DFT results

crystal	space group	case	functional	remark	magnetic moment [μB per atom]	measured
GaInMo$_2$O$_6$	Pm	-	GGA-PBEsol	-	0.36	-
CaI$_6$MgV	P312	+2% biaxial strain in (0001), no Poisson relaxation	DFT-LDA	-	0.33	-
YTiS	P4/nmm	-	HSE	-	0.30	-
CrGa$_2$	P6/mmm	-	HSE	-	1.30	-
La6IrO12	R-3	+2.4% uniaxial strain along [0001], other dimensions held	AM05	-	0.16	-
CoIr$_4$Ni	P4/mmm	-	HSE	-	0.44	-
Al$_2$FeIr$_2$PdTi$_2$	P$\bar{4}$m2	(001)-plane biaxial strain: +2%	GGA-PBEsol	-	0.06	-
D022 Pt$_3$V	-	-	r2SCAN+SOC	-	0.27	saturation moment per atom 0.025 μB (4.2 K, high-field magnetization to 150 kOe)
vanadium(IV) sulfide	R$\bar{3}$m	(0001)-plane biaxial strain: -0.8%	r2SCAN+D3(BJ)	-	0.25	-
GeMn$_2$Pt	P4/mmm	under uniaxial strain of -2.4% in the [100] direction	HSE	-	2.14	-
Rb4RuO4	C2/m	-	GGA-PBEsol	-	0.22	-
Li3CrMo2O6	C2/m	-	HSE	not the ground state; doubtful	0.08	-